Computed values

As measured, SnS2 (P-3m1) has a smallest direct gap of 2.88 eV (CdI2 type (C6), direct transition, optical absorption). DFT (LDA) predicts that 2H-SnS2 (space group P-3m1) has a calculated smallest direct gap of 1.535 eV.
DFT-HSE06 predicts that InAl₄Sb₅ (space group I-4) has a calculated smallest direct gap of 1.803 eV.
DFT-HSE06 gives Ba₄Hf₃O₁₀ (space group I4/mmm) (+2.25% [100]/[001] shear strain) a calculated smallest direct gap of 5.263 eV, an energy relative to the unstrained cell of 1.619 meV/atom and a shear stress of 1.493 GPa.
As measured, CaMoO4 (tetragonal scheelite, I41/a) has a band gap of 3.79 eV (powder, UV-vis diffuse reflectance). DFT-r2SCAN gives calcium molybdate (space group P2₁/c) a calculated smallest direct gap of 4.955 eV.
HISS predicts that InHCl (space group I4/mmm) (at a pressure of 4 GPa) has a calculated smallest direct gap of 3.384 eV.
r2SCAN+D3(BJ)-ATM predicts that KSrRhH₆ (space group F-43m) (+2% (110) biaxial strain) has a calculated smallest direct gap of 3.358 eV.
HSEsol predicts that AgGaSe2O8 (space group C2/m) (-2% biaxial strain in the (001) plane) has a calculated smallest direct gap of 3.488 eV.
DFT-HSE06 gives K4H2ClBr (space group P2/m) (at 6 GPa) a calculated smallest direct gap of 5.419 eV.